DFT results

PtSeBr (C2/m)
functional: DFT-HSE06
calculated smallest valence-to-conduction band gap at the same k-point: 2.110 eV

Sc2Si4O11 (No. 2)
functional: DSH
calculated smallest valence-to-conduction band gap at the same k-point: 8.427 eV

rutile SnO2
functional: r2SCAN+rVV10
calculated smallest valence-to-conduction band gap at the same k-point: 1.815 eV
observed: band gap 3.6 eV (0 K)

BaNb2O6 (No. 51), (001) in-plane biaxial strain of +2.4%, no out-of-plane cell relaxation
functional: DFT (LDA)
calculated smallest valence-to-conduction band gap at the same k-point: 2.311 eV
observed: unstrained BaNb2O6 (C2221): band gap 3.84 eV (powder, diffuse reflectance)

ordered RbTe0.75Se0.25 (No. 6), at the lattice parameters of Cs4Te3Se
functional: DFT-HSE06
calculated smallest valence-to-conduction band gap at the same k-point: 1.697 eV
50th-percentile optical transition energy: 5.674 eV

ordered Mg0.5Zn0.5Se0.5Te0.5 (No. 9)
functional: DFT-HSE06
calculated smallest valence-to-conduction band gap at the same k-point: 2.772 eV

HP1-SiS2 (P21/c)
functional: r2SCANh
calculated smallest valence-to-conduction band gap at the same k-point: 4.473 eV

Pb3SnSe4 (No. 12)
functional: vdW-DF-cx
calculated smallest valence-to-conduction band gap at the same k-point: 0.212 eV

Cs2NaNF6 (No. 225), 9 GPa
functional: DFT-HSE06
calculated smallest valence-to-conduction band gap at the same k-point: 4.403 eV
hole effective mass (harmonic mean over directions): 6.062 mₑ

CsBaP (P4/nmm)
functional: r2SCAN+D4
calculated smallest valence-to-conduction band gap at the same k-point: 1.442 eV

Cd4Mg3S6Se (No. 160)
functional: DFT-PBEsol
calculated smallest valence-to-conduction band gap at the same k-point: 1.099 eV

ordered CdSe0.8Te0.2 (No. 160), (11-20)-plane biaxial strain: -0.5%
functional: DFT-r2SCAN
calculated smallest valence-to-conduction band gap at the same k-point: 0.450 eV
observed: CdSe0.8Te0.2 (alloy, P63mc): band gap 1.56 eV (film, optical absorption)

MgRh2S4 (No. 227)
functional: evGW0@r2SCAN
calculated smallest valence-to-conduction band gap at the same k-point: 1.723 eV

YLuSc2O6 (No. 164)
functional: DFT-HSE06
calculated smallest valence-to-conduction band gap at the same k-point: 4.860 eV

Tl4AsP3S8Se8 (No. 5)
functional: DFT-HSE06
calculated smallest valence-to-conduction band gap at the same k-point: 1.803 eV
hole effective mass (harmonic mean over directions): 0.665 mₑ

In2Si2O7 (No. 12)
functional: MS1
calculated smallest valence-to-conduction band gap at the same k-point: 3.426 eV

Ge3ZnS3Se (No. 160)
functional: DFT-HSE06
calculated smallest valence-to-conduction band gap at the same k-point: 0.576 eV

γ-WO3, (010)-plane biaxial strain: +0.5%
functional: DD-RSH-CAM+SOC
calculated smallest valence-to-conduction band gap at the same k-point: 3.308 eV
observed: unstrained WO3 (P21/c): smallest direct gap 3.5 eV (direct optical gap, photoelectrochemical)

Na2H4AlO4Cl (P4/nmm)
functional: GW (G0W0 from r2SCAN)
calculated smallest valence-to-conduction band gap at the same k-point: 7.813 eV

Li3N (No. 191), (0001)-plane biaxial strain: -2%
functional: DFT-HSE06
calculated smallest valence-to-conduction band gap at the same k-point: 2.267 eV

ordered Bi2Se1.5Te1.5 (No. 160)
functional: HSE06+D3
calculated smallest valence-to-conduction band gap at the same k-point: 0.654 eV

Hf2Ni2AlAs (No. 122), uniaxially strained by +2% along [001], zero transverse strain
functional: DFT-r2SCAN
calculated smallest valence-to-conduction band gap at the same k-point: 0.675 eV

PNO2F6 (No. 12), (001)-plane biaxial strain: -1%
functional: B1WC
calculated smallest valence-to-conduction band gap at the same k-point: 5.457 eV

ordered AlAs0.375Sb0.625 (No. 160), 4 GPa
functional: DFT-r2SCAN
calculated smallest valence-to-conduction band gap at the same k-point: 0.899 eV